Calculated properties

orthorhombic Sn2Y (Cmcm, #63), (130) surface; r2SCAN meta-GGA; WF 3.94 eV
orthorhombic IrSi; r2SCAN meta-GGA; modulus of elasticity in shear 95 GPa; E-modulus 251 GPa
tetragonal TiZn2O4 (P4_322, #95); the Bethe-Salpeter equation (on r²SCAN's bands, from G0W0's gap); calculated first bright exciton energy (based on the G0W0 gap) 4.23 eV
rhombohedral ZnGeF6 (R-3, #148); r2SCAN meta-GGA; mass density 4.44 g/cc; energy above the lowest-energy combination of other phases -99 meV per atom; cohesive energy 3.98 eV per atom
tetragonal ordered ZnSn0.5Ge0.5P2 (I-4, #82); strained cells' stresses (r²SCAN+rVV10); P-wave modulus M as provided to AMSET 146 GPa
rocksalt ThN (Fm-3m, #225), wavelength: 633, thickness: 10; r²SCAN, from the optical spectrum; ħω_p (Drude) 6.67 eV
hexagonal Sn2Hf (P6_222, #180); r2SCAN meta-GGA; incompressibility 102 GPa
rhombohedral CoSnB2O6 (R-3, #148); Boltzmann equation in r²SCAN+U; κC/(κP + κC) at T = 300 K (r2SCAN+U phonon BTE) 1.51 %; mean fractional linewidth ⟨Γ/ω⟩ at T = 300 K from the r2SCAN+U phonon Boltzmann equation 0.92 %
trigonal MoSeS (P-3m1, #164); r²SCAN+rVV10; mass density 5.87 g/cc; energy above the lowest-energy combination of other phases 16 meV per atom; cohesive energy 4.78 eV per atom
rhombohedral Al2Ca3O6 (R3, #146); HSE06 hybrid DFT; calculated band-gap energy 5.14 eV
cubic Pb2K2O3 (I2_13, #199); r2SCAN meta-GGA; incompressibility 24 GPa
trigonal Ag7Pt5 (P-3m1, #164); r²SCAN, for the best-conducting or the mean polarisation (remark: above a zero of ε1 at 5.94 eV that is too damped to count); lowest plasmon resonance energy (max-conductivity or avg. polarization) 23.04 eV
β-NiMn; r2SCAN meta-GGA; √⟨v_F²⟩ 6.19 10⁵ m/s; ωp,a 6.34 eV; plasma frequency along the b axis 6.34 eV; plasma frequency ωp along c 6.34 eV
tetragonal FeKO2 (I-42d, #122); r2SCAN meta-GGA; magnetic moment 0.00 Bohr magnetons per atom
orthorhombic TaBiO4; derived from AMSET without the carriers' screening of phonons (r²SCAN's bands fitted to HSE06's, with spin-orbit coupling), and from the phonons' Boltzmann equation (r²SCAN); peak p-type ZT at 600 K with the lattice thermal conductivity scaled from 300 K 0.0968
Ba2CdBi2 (Cmc21); r²SCAN+rVV10; calculated minimum direct energy gap 0.33 eV
tetragonal PbSc (P4/mmm, #123); r2SCAN meta-GGA (remark: the magnetic order is undecided); largest atom-resolved magnetic moment 0.53 μB; spontaneous magnetization 0.17 T; abs((N_↑ − N_↓)/(N_↑ + N_↓)) at EF 19 %; ferromagnetic stabilization energy relative to the lowest competing magnetic order 0.0 meV per magnetic atom
chalcopyrite AlLiTe2; Boltzmann equation in r²SCAN+rVV10; fraction of the phonon thermal conductivity carried by interband tunneling at 300 K (r2SCAN BTE) 1.52 %; κL,max/κL,min at 300 K (r2SCAN, BTE) 1.35; 300 K lattice thermal conductivity (LTC) in the lowest-κ direction from r2SCAN Boltzmann transport calculations 5.61 W/m-K; mode-averaged phonon linewidth normalized by frequency at 300 K in r2SCAN with van der Waals corrections 1.0 %; directionally averaged lattice thermal conductivity κL at 300 K from the r2SCAN phonon BTE 6.26 W/m-K
hexagonal Zr4InN3 (P6_3/mmc, #194); r²SCAN, with independent particles; extinction coefficient k of the film at 365 nm 2.12; film refractive index at 365 nm 1.61
cubic YbB12 (Fm-3m, #225); r2SCAN meta-GGA; mean atomic volume 8.0 Å³/atom [lab value: volume = 7.98 Å³/atom (120 K, diffraction)]
tetragonal Al2GeTe (I-42d, #122); HSE06 hybrid DFT; κL along the highest-κL direction (BTE, HSE06, 300 K) 23.01 W/m-K
tetragonal Zn2GeTe4 (I-4, #82); r2SCAN meta-GGA; mass density 5.59 g/cc; energy above the lowest-energy combination of other phases 15 meV per atom; cohesive energy 2.60 eV per atom
SnInCuS4 thiospinel (Imma, #74); DD-r²SCANH with spin-orbit coupling; Eg^dir − Eg (DD-r2SCANH) 0.15 eV
monoclinic Mg2Ge3O8 (C2/m, #12), wavelength: 589; HSE06 with independent particles, at long wavelengths; HSE06 independent-particle refractive index in the long-wavelength limit 1.77; HSE06 independent-particle birefringence in the long-wavelength limit 0.050